Computed values

Experimentally, unstrained BN (P63/mmc) has a volume of 9.04 Å³/atom (diffraction). With DFT-LDA, we obtain for h-boron nitride (-2.25% biaxial strain parallel to (0001)) a volume of 8.3 Å³/atom.
Calculations on tetragonal CdZnHg₂Te₄ in P-42m (under uniaxial strain of +1% in the [001] direction) with DFT-LDA yield an energy relative to the unstrained cell of 0.283 meV/atom and a uniaxial stress, positive in tension of 0.291 GPa.
With GGA-PBE, we obtain for trigonal Ga₂AlNAs₂ in P3m1 (+1.5% biaxial strain parallel to (0001)) a computed band gap of 0.00 eV.
With r²SCAN, we obtain for cubic GdNiBi in F-43m a Poisson's ratio (Hill average) of 0.244, a longitudinal speed of sound in a polycrystal of 3.833 km/s, a transverse speed of sound in a polycrystal of 2.230 km/s and an elastic Debye temperature of 259.6 K.
With HSE06@PBE, we obtain for BaGa2As2 in P21/c (-3% biaxial strain in the (010) plane) a computed band gap of 1.65 eV.
Calculations on cubic CdNi₂O₄ in Fd-3m (+1.5% biaxial strain parallel to (110)) with GGA-PBEsol yield a net moment of 0.28 μB/atom.
With GGA-PBE, we obtain for monoclinic CoCuAl in Pm (at p = 2.5 GPa) a net moment of 0.18 μB/atom.
With GGA-PBEsol, we obtain for tetragonal InH₂F in P4/mmm a lattice constant a of 3.766 Å, a lattice constant c of 4.302 Å, a density of 3.697 g/cm³, a mean distance to the nearest neighbour of 1.950 Å, a shortest distance from In to its first shell of neighbours of 1.883 Å and a longest distance from In to its first shell of neighbours of 1.883 Å.
With GGA-PBE, we obtain for monoclinic Sb₂AsPO₈ in C2 a density of 4.038 g/cm³, a mean distance to the nearest neighbour of 1.718 Å, a lattice constant a of 8.097 Å, a lattice constant b of 5.879 Å, a lattice constant c of 8.287 Å and a β of the conventional cell of 95.52 °.
Calculations on monoclinic Br₂Cl₃F₃ in Cm (under uniaxial strain of -3.6% in the [010] direction) with PBE+D3(BJ) yield a lattice constant a of 8.574 Å, a lattice constant b of 6.066 Å, a lattice constant c of 6.565 Å, a density of 3.149 g/cm³, a mean distance to the nearest neighbour of 2.053 Å and a shortest distance from Br to its first shell of neighbours of 1.916 Å.
Calculations on trigonal HgZn₂S₃ in P3m1 with SCAN (remark: doubtful: it includes the strain energy of another functional's geometry) yield an energy of formation of -0.66 eV/atom.
With GGA-PBE, we obtain for trigonal SnSiO₄ in P321 an energy of formation of -1.96 eV/atom.
With GGA-PBEsol, we obtain for tetragonal Cd₄SnSiO₈ in I-4 (under uniaxial strain of -0.75% in the [001] direction) a volume of 14.5 Å³/atom.
Experimentally, unstrained TiO2 (anatase, I41/amd) has a smallest direct gap of 3.5 eV. Calculations on tetragonal TiO₂ (titanium(IV) oxide) in P4₂/nmc (at the lattice parameters of ZrO₂) with PBE0 yield a computed smallest direct gap of 4.283 eV.
With revPBE, we obtain for rhombohedral GeSi₃ in R3m (+1.5% biaxial strain parallel to (0001)) a computed smallest direct gap of 0.831 eV.
Measurements on TiB2 (P6/mmm) find a C33 of 440 GPa (hexagonal, single crystal, 298 K), a C44 of 263.2 GPa (single crystal, 300 K, rectangular parallelepiped resonance), a Poisson's ratio of 0.11 (polycrystal), a longitudinal speed of sound of 11.21 km/s (ceramic, hot pressed, 98.5% TiB2, zero void fraction), a transverse speed of sound of 7000 m/s (ceramic) and a Debye temperature of 807 K (calorimetric, low temperature, acoustic modes only convention, low-temperature heat capacity). Calculations on AlB2-type TiB2 in P6/mmm with r²SCAN yield an elastic constant C33 of 468.4 GPa, an elastic constant C44 of 263.6 GPa, a Poisson's ratio (Hill average) of 0.119, a longitudinal speed of sound in a polycrystal of 11.71 km/s, a transverse speed of sound in a polycrystal of 7.698 km/s and an elastic Debye temperature of 1228 K.